Simulation summary

1. intermetallic Nb₃Au (space group #223), -0.5% (110) biaxial strain: DFT-PBEsol mean atomic volume 17.2 Å³/atom [experiment: unstrained Nb3Au (Pm-3n): volume 17.56 Å³/atom (diffraction)]
2. intermetallic Mg₂LaPd₂ (space group #69): PET-MAD-S 1.6 (machine-learned potential) mean atomic volume 21.4 Å³/atom